Computed values

* BaSrMg4Sb4 (C2/m, #12): DFT-PBEsol (remark: doubtful) mean electron mass 0.31 electron masses
* brucite-type H2CdO2, (0001)-plane biaxial strain: +2%: PBE+D3(BJ) (remark: doubtful) shortest distance from O to its first shell of neighbours 0.969 Å, longest distance from O to its first shell of neighbours 0.969 Å
* AlB2N2P (P3m1, #156): MACE-MPA-0 (machine-learned potential) elastic constant C44 89.95 GPa, Poisson's ratio (Hill average) 0.340, longitudinal speed of sound in a polycrystal 9.954 km/s, transverse speed of sound in a polycrystal 4.903 km/s, elastic Debye temperature 770.1 K
* fcc lithium: DFT-PBEsol volume 20.2 Å³ per atom [experiment: volume = 21.35 Å³/atom (diffraction)]
* wurtzite InN (P63mc): PBE0 theoretical smallest direct gap 1.421 eV [experiment: band gap = 0.7 eV (wurtzite, 298 K, approximate)]
* VTaSi2 (P-6m2, #187): DFT-PBE mean Fermi velocity 2.772 10⁵ m/s
* pyrite-type ruthenium diselenide: DFT-PBEsol bulk modulus 161 GPa
* B2 RuZr (Pm-3m, #221): DFT-PBEsol elastic constant C44 69.58 GPa, Poisson's ratio (Hill average) 0.310, longitudinal speed of sound in a polycrystal 5.771 km/s, transverse speed of sound in a polycrystal 3.026 km/s, elastic Debye temperature 392.7 K
* gallium phosphide: PBE+D3(BJ) volume 20.3 Å³ per atom [experiment: volume = 20.24 Å³/atom (diffraction)]
* LiHgAs (F-43m): DFT-PBEsol density 7.554 g/cm³, mean distance to the nearest neighbour 2.722 Å, lattice constant a 6.286 Å, mean distance from the Hg site to its 4 nearest neighbours 2.722 Å
* K2NiF4-type barium orthostannate, [001] axis strained uniaxially by +1.6%: optB88-vdW energy relative to the unstrained cell 1.855 meV/atom, uniaxial stress, positive in tension 2.229 GPa
* B19 Mg0.5Cd0.5: DFT (LDA) density of states within about 0.4 eV of the Fermi level 0.281 states/eV per atom
* GaAl2AsSb2 (I-4m2): PET-OMAD-S+D3(BJ) (machine-learned potential) volume 25.9 Å³ per atom
* antifluorite lithium selenide, at p = 8 GPa: DFT-PBEsol theoretical band gap 2.63 eV
* ordered Sc0.5Al0.5N (P3m1, #156), (0001)-plane biaxial strain: -1.5%: DFT-PBEsol elastic constant C33 218.7 GPa, elastic constant C44 60.51 GPa, energy relative to the unstrained cell 3.728 meV/atom, mean in-plane stress, positive in tension -3.316 GPa, Poisson's ratio (Hill average) 0.336, longitudinal speed of sound in a polycrystal 8.705 km/s
* Cs2SnBr5Cl (I4mm, #107): DFT-PBEsol mean electronic relative permittivity 3.512, long-wavelength refractive index (mean over directions) 1.874
* CdSnS2 (P3m1), on the lattice of CdZnS2: WC density of states within about 0.2 eV of the Fermi level 0.168 states/eV per atom, mean Fermi velocity 4.015 10⁵ m/s
* rock-salt lead telluride (Fm-3m, #225): MACE-MPA-0 (machine-learned potential) volume 35.4 Å³ per atom [experiment: volume = 33.73 Å³/atom (diffraction)]
* NbMo3 (P2/m, #10): DFT-PBEsol (remark: without LO-TO splitting) top optical phonon 264 cm⁻¹
* α-potassium bifluoride (I4/mcm, #140): DFT-PBEsol shear modulus (Hill average) 15.03 GPa, Young's modulus (Hill average) 38.47 GPa, elastic constant C11 52.36 GPa, elastic constant C12 25.19 GPa, elastic constant C13 15.06 GPa
* ordered AlSe0.5S0.5 (R3m, #160): PBEsol+D3(BJ) theoretical smallest direct gap 2.323 eV
* nickel selenide (P63/mmc, #194), in the NiS lattice: DFT-r2SCAN density of states within about 0.2 eV of the Fermi level 0.521 states/eV per atom, shear modulus (Hill average) 38.80 GPa, Young's modulus (Hill average) 110.3 GPa, elastic constant C11 297.2 GPa, elastic constant C12 236.6 GPa, elastic constant C13 202.3 GPa
* TiAgPt2 (P-6m2, #187): DFT-r2SCAN elastic Debye temperature 238.4 K
* MoPt (Pmma, #51), (010)-plane biaxial strain: +1.5%: DFT-PBE density of states within about 0.2 eV of the Fermi level 0.751 states/eV per atom, mean Fermi velocity 3.762 10⁵ m/s, energy relative to the unstrained cell 12.34 meV/atom, mean in-plane stress, positive in tension 8.407 GPa